compound  space group  system  functional  remark  result  expt.
NaAg2  Fd-3m  -  WC  -  calculated band gap E_g 0.00 eV  band gap = 0 eV (a metal, no gap)
BaCl₂  P-3m1  -  r2SCAN+rVV10  -  calculated band gap E_g 5.35 eV  -
W₂CSi  R-3m  -  GGA-PBE  -  formation enthalpy 0.09 eV/atom  -
ordered CdSe₀.₅Te₀.₅  P3m1  -  PBE+D3(BJ)  doubtful: it includes the strain energy of another functional's geometry  formation enthalpy -0.43 eV/atom  -
InCuTe₂  R3m  -  GGA-PBEsol  -  N(E) within ~0.2 eV of E_F 0.132 states/eV per atom; mean carrier speed at the Fermi energy 4.094 10⁵ m/s  -
SrCaMg4Bi4  P2/m  -  GGA-PBEsol  -  average distance from the Mg site to its first coordination shell 3.054 Å  -
rock-salt ZrN  Fm-3m  -  r²SCAN  -  bulk elastic modulus 264 GPa  bulk modulus = 248 GPa
CoPt₃Ti₄Si₈  Pm  -  optB88-vdW  doubtful: it includes the strain energy of another functional's geometry  formation enthalpy -0.43 eV/atom  -
MoTiWS₆  -  ultrathin sheet, -0.5% in-plane uniaxial strain perpendicular to the shortest lattice vector  optB86b-vdW  -  CBM depth below vacuum 5.93 eV  -
Cu₂BC₂  I4/mmm  -  GGA-PBE  -  volume 9.9 Å³ per atom  -
Cu2O  Pn-3m  +1.6% biaxial strain in the (001) plane  GGA-PBEsol  without LO-TO splitting  ω_max(Γ) 661 1/cm  unstrained Cu2O (Pn-3m): highest zone-centre phonon = 79 meV (Γ4- (Γ15-) mode)
ordered Ge₀.₇₅Sn₀.₂₅  Fm-3m  -  rSCAN  -  calculated band gap E_g 0.00 eV  -
InGaN2  R3m  -  LDA  -  calculated minimum direct band gap 0.278 eV  In0.5Ga0.5N (alloy, wurtzite, P63mc): band gap = 1.75 eV (film, 295 K, optical absorption)
Si₄GeC₃  P-43m  -  r²SCAN  -  volume 12.7 Å³ per atom  -
NbAs  Fm-3m  -  r²SCAN  -  bulk elastic modulus 154 GPa  NbAs (tetragonal, I41md): bulk modulus = 179.6 GPa (powder, 300 K, high-pressure XRD)
InSbSe₂Te  R3m  -  LDA  -  volume 26.2 Å³ per atom  -